First-principles data

Q: What does LDA give for BeGeBi2 (space group #160)?
A: The cell volume per atom is 27 Å3/atom.

Q: What does SevenNet-l3i5+D3(BJ) (machine-learned potential) give for TiSn2S3Se3 (space group #156)?
A: The cell volume per atom is 23 Å3/atom.

Task: estimate the PBEsol result for PdNiSi2 (space group #31) (-2.4% uniaxial strain along [010]).
Answer: cell volume per atom 13 Å3/atom

Task: estimate the PET-MAD-S 1.6 (machine-learned potential) result for Ba2Bi2O2Se3 (space group #12) (+0.75% uniaxial strain along [010]).
Answer: cell volume per atom 27 Å3/atom
As measured, unstrained Ba2Bi2O2Se3 (P21/c) has a volume of 26.45 Å³/atom (295 K, diffraction).

Q: What does PBE give for La4N2O3 (space group #58)?
A: The cell volume per atom is 18 Å3/atom.

Task: estimate the r2SCAN result for Zn4HfSiO8 (space group #82).
Answer: cell volume per atom 12 Å3/atom

Q: What does rev-vdW-DF2 give for PdMoTe4 (space group #10)?
A: The cell volume per atom is 26 Å3/atom.

Task: estimate the r²SCAN+D3(BJ)-ATM result for AlGaSb2 (space group P3m1).
Answer: cell volume per atom 29 Å3/atom